Computed values

Crystal	Space group	Case	Method	Remark	Result	experiment
Li2Fe2PAs	P4mm	moments aligned ferromagnetically	PBEsol	-	net magnetic moment μ 0.00 μB per atom	-
Janus SnSSe	P3m1	-	HSE06@PBE	-	calculated smallest direct gap 2.004 eV	-
spinel cadmium chromium sulfide	Fd-3m	moments aligned ferromagnetically	HSE06	-	calculated band gap Eg 1.98 eV	CdCr2S4 (spinel, Fd-3m): optical gap = 1.57 eV (absorption edge)
NaMnSb	P4/nmm	-	AM05	not the ground state	net magnetic moment μ 1.33 μB per atom	-
Zr2TaNbS4Se4	-	atomically thin sheet, in-plane strain: +0.75%, biaxial	r2SCAN	doubtful	electron work function 5.25 eV	-
ZrSn2SiO8	C2/m	-	MACE-MPA-0 (machine-learned potential)	-	enthalpy of formation -2.39 eV/atom	-
B1 barium selenide	-	-	PBEsol	without LO-TO splitting	highest-frequency Γ mode without LO–TO splitting 107 cm-1	highest zone-centre phonon = 100 cm⁻¹ (infrared reflection TO mode)
Rb4PtPdF12	R-3m	-	PBE	-	cell parameter a 6.240 Å; lattice parameter c 30.57 Å; D_calc 4.210 g/cm3; mean nearest-neighbor separation 2.218 Å; minimum distance from F to its nearest neighbors 1.949 Å; distance from F to its farthest first-shell neighbor 1.968 Å	-
AgCuIn4	I422	under uniaxial strain of +2% in the [001] direction	r2SCAN	-	N(E) within ~0.2 eV of EF 0.381 states/eV per atom; uniaxial stress (tension positive) 0.502 GPa	-
B1 zinc oxide	-	(001) plane strained biaxially by +1%	PET-MAD-S 1.6+D3(BJ) (machine-learned potential)	-	lowest ω_opt(Γ) (< 0 if imaginary) 234.6 cm-1	-
In2GaNAs2	P3m1	-	PBE	-	D_calc 5.560 g/cm3; mean nearest-neighbor separation 2.374 Å; cell parameter a 4.004 Å; lattice parameter c 19.93 Å; N-site bond length averaged over the 4 nearest neighbours 2.294 Å	-
Pb2ZrNbO6	P4/mmm	-	PET-OMat-S (machine-learned potential)	-	V/N 14.3 Å3/atom	-
HfNbO4	I-4m2	-	PBEsol	-	elastic constant C33 145.7 GPa; elastic constant C44 20.65 GPa; VRH Poisson's ratio 0.433; longitudinal sound velocity vl (polycrystalline) 5.413 km s⁻¹; polycrystalline transverse sound velocity 1.857 km s⁻¹; Debye temperature from elastic wave velocities 264.2 K	-
NbTaRuCo5	Pmm2	-	LDA	-	V/N 11.7 Å3/atom	-
Cs2LiLuCl6	R-3m	-	SevenNet-l3i5 (machine-learned potential)	-	Voigt–Reuss–Hill shear modulus 7.61 GPa; VRH Young's modulus 19.83 GPa; elastic constant C11 27.33 GPa; elastic constant C12 11.82 GPa; elastic constant C13 9.66 GPa; elastic constant C33 34.69 GPa	-
Rb2AgInCl6 double perovskite	Fm-3m	(001) plane strained biaxially by -1.5%	PBEsol	doubtful	orientationally averaged effective hole mass (harmonic average) 0.567 m₀	-
Au6STeCl2	C2	-	PBE+D3(BJ)	doubtful	N(E) within ~0.2 eV of EF 0.101 states/eV per atom	-
Li4AgCuBi2	R3m	-	PBEsol	-	N(E) within ~0.2 eV of EF 0.063 states/eV per atom	-
YScInN3	P3m1	constrained to the YScGaN3 lattice	PBE	without LO-TO splitting	highest-frequency Γ mode without LO–TO splitting 633 cm-1	-
ZrNbSiN	R3m	-	MACE-MPA-0 (machine-learned potential)	-	lowest ω_opt(Γ) (< 0 if imaginary) 104.1 cm-1	-
cobalt aluminide	P2/m	-	PBE	-	net magnetic moment μ 0.18 μB per atom	-
Mn6AuAlC2	P4/mmm	constrained to the Mn6CuAlC2 lattice	PBEsol	-	N(E) within ~0.2 eV of EF 0.657 states/eV per atom; electron spin polarization in an energy window around EF -9.32 %; max. atomic spin moment ms 2.436 Bohr magnetons	-
Ta6VC7	Immm	-	r²SCAN+rVV10	-	N(E) within ~0.4 eV of EF 0.363 states/eV per atom	-
Ge3C5	P-43m	-	r2SCAN	without LO-TO splitting	highest-frequency Γ mode without LO–TO splitting 853 cm-1	-